Crystal	Space group	System	Functional	Result	experiment
alpha-GeSe	Pnma	-	HSE06@PBE	calculated bandgap energy 1.1 eV	band gap = 1.2 eV (optical)
CuAu-ordered InGaSb2	P-4m2	-1.5% biaxial strain in the (110) plane	PBE+D3	energy relative to the unstrained structure 3.048 meV atom⁻¹; mean biaxial stress (tension positive) -1.036 GPa	-